Zr6CN3 in R3, +2.25% uniaxial strain along [0001] by r²SCAN → lattice parameter a 5.645 angstrom, lattice constant c 16.19 angstrom, ρ_calc 6.706 g/cm^3, mean nearest-neighbour distance 2.287 angstrom, shortest C nearest-neighbour distance 2.299 angstrom, maximum first-shell bond length around carbon 2.332 angstrom
W2Al2BC in Amm2 by GGA-PBEsol → lattice parameter a 2.955 angstrom, lattice constant b 3.342 angstrom, lattice constant c 13.79 angstrom, ρ_calc 10.84 g/cm^3, mean nearest-neighbour distance 2.129 angstrom
AlCuCo in Fmmm, #69 by GGA-PBEsol → lattice parameter a 4.596 angstrom, lattice constant b 7.740 angstrom, lattice constant c 8.359 angstrom, ρ_calc 6.677 g/cm^3, mean nearest-neighbour distance 2.319 angstrom
Cd4Sc in I4/m, #87, under uniaxial strain of -1% in the [001] direction by GGA-PBEsol → lattice parameter a 6.736 angstrom, lattice constant c 4.513 angstrom, ρ_calc 8.023 g/cm^3, mean nearest-neighbour distance 2.944 angstrom, shortest Sc nearest-neighbour distance 3.072 angstrom, maximum first-shell bond length around scandium 3.138 angstrom
Sn2CuAu in P-3m1, #164 by GGA-PBE → lattice parameter a 4.303 angstrom, lattice constant c 5.347 angstrom, ρ_calc 9.643 g/cm^3, mean nearest-neighbour distance 2.720 angstrom, shortest Sn nearest-neighbour distance 2.766 angstrom, maximum first-shell bond length around tin 2.880 angstrom [measured: a = 4.26, c = 5.269 Å (single crystal, X-ray diffraction)]
MgCd2STe2 in Imm2, +2% biaxial strain in the (100) plane by GGA-PBE → lattice parameter a 4.416 angstrom, lattice constant b 4.603 angstrom, lattice constant c 19.09 angstrom, ρ_calc 4.590 g/cm^3, mean nearest-neighbour distance 2.709 angstrom, shortest Mg nearest-neighbour distance 2.532 angstrom
AlSbO4 in P3_121, #152, pressure: 1.5 GPa by GGA-PBE → lattice parameter a 5.188 angstrom, lattice constant c 11.87 angstrom, ρ_calc 3.831 g/cm^3, mean nearest-neighbour distance 1.787 angstrom, shortest Al nearest-neighbor distance 1.764 angstrom
alpha-Bi2O3 in P2_1/c, #14, -1.5% (010) biaxial strain by r²SCAN → lattice parameter a 5.792 angstrom, lattice constant b 8.321 angstrom, lattice constant c 7.385 angstrom, ρ_calc 9.430 g/cm^3, mean nearest-neighbour distance 2.162 angstrom, shortest O nearest-neighbour distance 2.132 angstrom [measured: Bi2O3 (alpha, monoclinic, P21/c): a = 5.849, b = 8.164, c = 7.504 Å (300 K, synchrotron powder XRD, on the paper's own axes); unstrained Bi2O3 (α (bismite), P21/c): density 9.371 g/cm³ (X-ray)]